Calculated properties

TlLaTe4 (P4/nbm); r2SCAN+rVV10; cell volume per atom 34.8 Å^3/atom
Ca2Hf3Ta2O13 (P1); r²SCAN; cell volume per atom 11.8 Å^3/atom
Hg2GeO4 (Fddd); PBE; magnetization M 0.00 μ_B/atom
Na5AuBi2 (I4/mcm); r2SCAN+rVV10; crystallographic density Dx 5.56 g/cm³; energy above the convex hull of competing phases 161 meV/atom; energy of cohesion 2.12 eV atom⁻¹; electronic DOS g(EF) 0.13 per eV per atom
tetragonal BiOI; r²SCAN; high-frequency dielectric constant ε∞ (r2SCAN) 6.99
BaSr2SiO5 (I4/mcm); r²SCAN; cell volume per atom 14.9 Å^3/atom
LiNiWCl6 (P2221); r2SCAN+U+rVV10; maximum local moment m_max 1.79 Bohr magnetons; magnetization 0.00 T; ferromagnetic stabilization energy relative to the lowest competing magnetic order -172 meV per magnetic atom
Ti4Co5Si4 (P-43m); r²SCAN; magnetization M 0.20 μ_B/atom
La3NiBi4Te2 (P4/nmm); r²SCAN; crystallographic density Dx 8.54 g/cm³; energy above the convex hull of competing phases 13 meV/atom; energy of cohesion 4.11 eV atom⁻¹; electronic DOS g(EF) 0.39 per eV per atom
Li2MnFeO4 (C2/c); PBE+U; crystallographic density Dx 4.11 g/cm³
Eu2RhPd (Amm2); the free ion's multiplets; effective paramagnetic moment μ_eff of the isolated f-electron ion at 300 K 3.1 Bohr magnetons
Pd2IBrCl2 (Pc); r2SCAN+rVV10; cell volume per atom 25.2 Å^3/atom
MnF (I4/mmm); r2SCAN+U; cell volume per atom 17.6 Å^3/atom
Bi4Se3S3 (P21/m), gap: HSE06, wavelength: 589, thickness: 500; r2SCAN+rVV10 with independent particles and HSE06's gap; ε∞ (IPA) 13.56
YAsS (P4/nmm); r²SCAN; E_form -1.78 eV atom⁻¹
VCl3 (P-1); r2SCAN+U; cell volume per atom 24.7 Å^3/atom; vs experiment: VCl3 (R-3): volume = 22.62 Å³/atom (diffraction)
BaMgTiO4 (I-4); r²SCAN; cell volume per atom 16.9 Å^3/atom
Cs2S2O7 (C2); r²SCAN; crystallographic density Dx 3.20 g/cm³; energy above the convex hull of competing phases 12 meV/atom; energy of cohesion 4.27 eV atom⁻¹
cubic Laves phase HfV2; PBE; magnetization M 0.00 μ_B/atom
Sr8Fe2Sb2O7 (R-3m); r²SCAN; crystallographic density Dx 5.42 g/cm³; energy above the convex hull of competing phases 120 meV/atom; energy of cohesion 4.76 eV atom⁻¹; electronic DOS g(EF) 0.16 per eV per atom
Pd2CdAs (Cmcm); r²SCAN; magnetization M 0.00 μ_B/atom
Li2MgTi3O8 (R-3m); r²SCAN; crystallographic density Dx 3.49 g/cm³; energy above the convex hull of competing phases 30 meV/atom; energy of cohesion 6.05 eV atom⁻¹
CaY2C (P63/mmc); r²SCAN; E_form -0.27 eV atom⁻¹
Co2Si (Pnma); PBE; E_form -0.44 eV atom⁻¹; vs experiment: formation enthalpy = -114 kJ/mol (298 K)
Th3GaN (Pm-3m); r²SCAN; crystallographic density Dx 10.75 g/cm³; energy above the convex hull of competing phases 152 meV/atom; energy of cohesion 5.88 eV atom⁻¹; electronic DOS g(EF) 0.88 per eV per atom
MoMnSi (Amm2); r²SCAN; crystallographic density Dx 7.78 g/cm³; energy above the convex hull of competing phases 142 meV/atom; energy of cohesion 4.73 eV atom⁻¹; electronic DOS g(EF) 0.49 per eV per atom
CaCo(TeO3)2 (P21/c); r2SCAN+U; calculated min. direct gap 2.80 eV
low-temperature Na2Ti3Cl8; PBE; E_form -1.60 eV atom⁻¹
Cu2SnO2 (P21/c); r²SCAN; cell volume per atom 13.7 Å^3/atom
Li3YBi2 (P-3m1); r²SCAN; cell volume per atom 22.7 Å^3/atom
Sr3OsN3 (P63/m); r²SCAN; E_form -0.74 eV atom⁻¹
OsSbS (P21/c); r²SCAN; E_form -0.34 eV atom⁻¹